Computed values

InCu6Ag (P-6m2) was studied in PET-OMAD-S (machine-learned potential), where its E_form equals 0.04 eV per atom. Ir2BaAs2 (I4/mmm) was studied in PET-OMat-S (machine-learned potential), where its E_form equals -0.63 eV per atom. Sc2YN3 (Cmcm) was studied in LDA (remark: doubtful: it includes the strain energy of another functional's geometry), where its E_form equals -2.17 eV per atom. Al3ZnSc2 (Pmm2) was studied in r2SCAN+SOC (remark: doubtful: it includes the strain energy of another functional's geometry), where its E_form equals -0.51 eV per atom. Cs3RbH4Po4 (Imm2) was studied in PBEsol, where its E_form equals -0.50 eV per atom. InGaSbN (P4/nmm) was studied in LDA (remark: doubtful: it includes the strain energy of another functional's geometry), where its E_form equals 0.32 eV per atom. CrNb3C4 (Pm-3m) was studied in RPA@PBEsol (remark: doubtful: it includes the strain energy of another functional's geometry), where its E_form equals -0.41 eV per atom. B3 aluminium arsenide was studied in PET-OMAD-S (machine-learned potential), where its E_form equals -0.43 eV per atom. In experiments on AlAs (F-43m), the formation enthalpy is -120 kJ/mol (298 K, thermochemical tables).